First-principles data

We ran r²SCAN+rVV10 on a 2D sheet of Mg₄H₂O₅ [P-3m1] (2 monolayers) and found that its ionisation energy is 3.88 eV. When ScNbSi4 [Amm2] is calculated with SevenNet-l3i5 (machine-learned potential), the B0 is 136 GPa. When I incorporated on the Te sublattice (ITe) in a sheet of TiSeTe (sublattice concentration 1/12) is calculated with DFT-PBE, the cell parameter a is 3.667 Å, the geometric thickness (center to center of the outermost atoms) is 3.284 Å, the mean distance between the dopant and its 3 nearest neighbours is 2.893 Å and the areal strain based on area per atom is 0.589 %. We ran DFT (LDA) on δ′-niobium nitride [P6₃/mmc] and found that its cell volume per atom is 10.3 Å³/atom. As measured, it has a volume of 10.55 Å³/atom (diffraction).